Calculated properties

With DFT (PBEsol), we obtain for Pd<sub>5</sub>Pt<sub>2</sub>Co (I4/mmm) (non-spin-polarized) an electronic density of states near the Fermi level (within about 0.4 eV) of 1.869 states/eV per atom. With hybrid DFT (HSE06), we obtain for Fe<sub>2</sub>TiScC (P4/mmm) (in the ScMnFe<sub>2</sub>C lattice) an electronic density of states near the Fermi level (within about 0.2 eV) of 0.385 states/eV per atom, a spin polarization near the Fermi level of -7.82 % and a maximum spin magnetic moment on a single atom of 2.625 μ_B. With PBEsol+DMFT, we obtain for Zr2IrRu3 (R-3m) (+0.75% biaxial strain in the (0001) plane) a maximum long-time d-shell magnetic moment in the paramagnetic phase of 0.184 μ_B, a maximum instantaneous local moment of a d shell of 1.566 μ_B and a m*/m<sub>band</sub> of 1.160. With DFT (r2SCAN), we obtain for TiAu<sub>2</sub>K<sub>2</sub>Te<sub>4</sub> (C222) a calculated band-gap energy of 0.39 eV. With SevenNet-l3i5 (machine-learned potential), we obtain for Ga<sub>4</sub>CoRuSc<sub>3</sub> (P-6) (-2.4% equibiaxial strain in (0001)) a volume of 16.4 A^3/atom. Calculations on InHfTe<sub>2</sub> (R-3m) with SCAN yield an electronic density of states near the Fermi level (within about 0.2 eV) of 0.517 states/eV per atom and an average electron speed at the Fermi level of 5.674 10⁵ m/s. With DFT (LDA), we obtain for SnZnCu<sub>2</sub>S<sub>4</sub> (Fmm2) (remark: doubtful: it includes the strain energy of another functional's geometry) a formation enthalpy of -0.55 eV atom⁻¹. Measurements on SnZnCu2S4 (I-4) find a formation enthalpy of -467.6 kJ/mol. Calculations on ZnMnF<sub>4</sub> (Pnc2) with DFT (r2SCAN) (remark: not the ground state) yield a polycrystalline shear wave velocity of 2.526 km/s and a Debye temperature Θ<sub>D</sub> from the average sound velocity of 369.4 K. With r²SCAN+D3(BJ), we obtain for Bi<sub>2</sub>SrS<sub>4</sub> (Cmcm) (remark: doubtful) an orientationally averaged effective hole mass (harmonic average) of 0.381 m_e. Calculations on ZnPd<sub>3</sub>Mg<sub>4</sub> (R-3m) with DFT (r2SCAN) yield an electronic density of states near the Fermi level (within about 0.2 eV) of 0.337 states/eV per atom. With DFT (r2SCAN), we obtain for In<sub>2</sub>AgLiSe<sub>4</sub> (Aem2) a ρ of 5.008 g/cc, a ⟨d<sub>NN</sub>⟩ of 2.550 Å, a unit cell dimension a of 8.585 Å, a lattice parameter b of 8.541 Å and a lattice constant c of 11.94 Å. Calculations on SnSc<sub>3</sub>N<sub>2</sub> (P6<sub>3</sub>/mmc) with rMS-RPBEl yield a formation enthalpy of -1.45 eV atom⁻¹.